When rocksalt ZrN (Fm-3m) (+1% biaxial strain in the (001) plane) is calculated with LDA (remark: without LO-TO splitting), the highest phonon wavenumber at q = 0 (without LO–TO splitting) is 527 1/cm.
We ran MACE-MPA-0 (machine-learned potential) on monoclinic Cs2AgCuO2 (C2/m) (remark: without LO-TO splitting) and found that its highest phonon wavenumber at q = 0 (without LO–TO splitting) is 572 1/cm.
When orthorhombic WPBi (Pmn2_1) is calculated with PET-OMAD-S (machine-learned potential) (remark: without LO-TO splitting), the highest phonon wavenumber at q = 0 (without LO–TO splitting) is 411 1/cm.
When cubic MgH2 (Pa-3) is calculated with r²SCAN (remark: without LO-TO splitting), the highest phonon wavenumber at q = 0 (without LO–TO splitting) is 1334 1/cm.
We ran PBE on AlInO3 (R-3c) (remark: without LO-TO splitting) and found that its highest phonon wavenumber at q = 0 (without LO–TO splitting) is 678 1/cm.
We ran PET-OMat-S (machine-learned potential) on monoclinic NiAgCu2 (P2/m) (remark: without LO-TO splitting) and found that its highest phonon wavenumber at q = 0 (without LO–TO splitting) is 257 1/cm.
When Mg2ZnO3 (P-3m1) (-1% uniaxial strain along [0001]) is calculated with rigid-ion Morse (force field) (remark: without LO-TO splitting), the highest phonon wavenumber at q = 0 (without LO–TO splitting) is 719 1/cm.
When tetragonal ordered AlP0.25Sb0.75 (P-4m2) (+3% shear strain between [001] and [110]) is calculated with PBEsol (remark: without LO-TO splitting), the highest phonon wavenumber at q = 0 (without LO–TO splitting) is 376 1/cm.
When hexagonal MoP (P-6m2) is calculated with BLYP (remark: without LO-TO splitting), the highest phonon wavenumber at q = 0 (without LO–TO splitting) is 373 1/cm. As measured, MoP (P-6m2) has a highest zone-centre phonon of 409 cm⁻¹ (single crystal, Raman at room temperature).
We ran PET-OMat-S+D3(BJ) (machine-learned potential) on hexagonal ordered AlSe0.5S0.5 (P-6m2) (+0.8% biaxial strain in the (0001) plane) (remark: without LO-TO splitting) and found that its highest phonon wavenumber at q = 0 (without LO–TO splitting) is 469 1/cm.
We ran PET-OMat-S+D3(BJ) (machine-learned potential) on a 2D slab of HgCl2 (remark: without LO-TO splitting) and found that its highest phonon wavenumber at q = 0 (without LO–TO splitting) is 214 1/cm.
When nickeline (NiAs) (P6_3/mmc) is calculated with PBEsol (remark: without LO-TO splitting), the highest phonon wavenumber at q = 0 (without LO–TO splitting) is 332 1/cm.